Simulation summary

Cl5CsRe (space group #123) by r2SCAN+rVV10 -> volume 33 Å^3/atom
chalcopyrite beryllium silicon nitride by r2SCAN+rVV10 -> volume 8 Å^3/atom [experiment: BeSiN2 (Pna21): volume = 8.36 Å³/atom (diffraction)]